DFT results

Compound & Space group & Method & Result & experiment \\
\hline
GaAlSe₃ & Cc, monoclinic & r2SCAN+rVV10 & net magnetic moment μ 0.00 μB per atom & - \\
KClO₃ & Pnma, orthorhombic & r2SCAN & atomic volume 17.0 Å^3/atom & volume 17.35 Å³/atom (296 K, diffraction) \\